First-principles data

PBE0@PBE run on wurtzite aluminum arsenide (P6_3mc, no. 186) finished: calculated widest gap in the density of states around EF = 3.123 eV, calculated E_gap (HOMO-LUMO) = 3.123 eV [experimental value: AlAs (F-43m): band gap 2.16 eV]
r2SCAN+D3(BJ)-ATM run on Mg5ZnO6 (magnesium zinc oxide) (Amm2, no. 38) finished: calculated widest gap in the density of states around EF = 2.780 eV, calculated E_gap (HOMO-LUMO) = 2.780 eV
DFT-LDA run on defect chalcopyrite zinc thiogallate, Cl replacing S, 1 out of 20 finished: calculated widest gap in the density of states around EF = 1.771 eV, calculated E_gap (HOMO-LUMO) = 0.000 eV
GFN1-xTB (tight binding) run on W4MoS10 (tungsten molybdenum sulfide) (Cm, no. 8) (remark: doubtful: it relaxed to a cell whose proportions differ from the given one's by over 8%) finished: calculated widest gap in the density of states around EF = 1.622 eV, calculated E_gap (HOMO-LUMO) = 1.622 eV
HSE06 hybrid DFT run on In2AlAs3 (indium aluminum arsenide) (Cm, no. 8) finished: calculated widest gap in the density of states around EF = 0.977 eV, calculated E_gap (HOMO-LUMO) = 0.977 eV
HSE06 hybrid DFT run on Tl3Cl2I (P-6m2, no. 187) finished: calculated widest gap in the density of states around EF = 2.802 eV, calculated E_gap (HOMO-LUMO) = 2.802 eV
mBJ run on InGa5N6 (indium gallium nitride) (P3m1, no. 156) finished: calculated widest gap in the density of states around EF = 1.736 eV, calculated E_gap (HOMO-LUMO) = 1.736 eV
r2SCAN0 run on Li4Nb3Mn3Te2O16 (Cm, no. 8), neutral vacancy on the Li sublattice (site 1 of 4), cell size N_atoms = 28 (remark: not the ground state) finished: calculated widest gap in the density of states around EF = 3.308 eV, calculated E_gap (HOMO-LUMO) = 3.308 eV, net spin magnetic moment per cell = 15 μB, maximum local spin moment = 4.578 μB
r2SCAN meta-GGA run on rubidium auride (Pm-3m, no. 221), Ba replacing Rb, 12.5% Ba substitution finished: calculated widest gap in the density of states around EF = 0.364 eV, calculated E_gap (HOMO-LUMO) = 0.000 eV
RPBE run on Ge3Si (P3m1) finished: calculated widest gap in the density of states around EF = 0.331 eV, calculated E_gap (HOMO-LUMO) = 0.331 eV
DFT (PBE) run on GeSi5N8 (F-43m, no. 216), neutral Ge-on-Si antisite defect (6-fold site), cell size N_atoms = 28 finished: calculated widest gap in the density of states around EF = 3.020 eV, calculated E_gap (HOMO-LUMO) = 3.020 eV
WC run on TiPtSi (F-43m), neutral Li interstitial, 24-atom cell finished: calculated widest gap in the density of states around EF = 0.937 eV, calculated E_gap (HOMO-LUMO) = 0.000 eV
DFT-LDA run on InGaZnO4 (R3m), Ge substituting for Ga, 1 in 4 finished: calculated widest gap in the density of states around EF = 1.125 eV, calculated E_gap (HOMO-LUMO) = 0.000 eV [experimental value: undoped InGaZnO4 (phase not stated): band gap 3.4 eV]
PBE+D3(BJ) run on MoSSe (R3m, no. 160), As replacing S, (0001) biaxial strain ε∥ = -3% (ordered-cell indexing), 1 of 12 sublattice sites finished: calculated widest gap in the density of states around EF = 0.605 eV, calculated E_gap (HOMO-LUMO) = 0.000 eV [experimental value: MoSSe (P3m1): optical gap 1.78 eV (film, 1 layer, 0 K, photoluminescence of the neutral exciton)]
LAK run on Cd2AsBr (R3m, no. 160) finished: calculated widest gap in the density of states around EF = 0.625 eV, calculated E_gap (HOMO-LUMO) = 0.000 eV
PBE0 run on Li2CdMn3O8 (lithium cadmium manganese oxide) (R-3m, no. 166) finished: calculated widest gap in the density of states around EF = 3.667 eV, calculated E_gap (HOMO-LUMO) = 3.667 eV, maximum local spin moment = 2.702 μB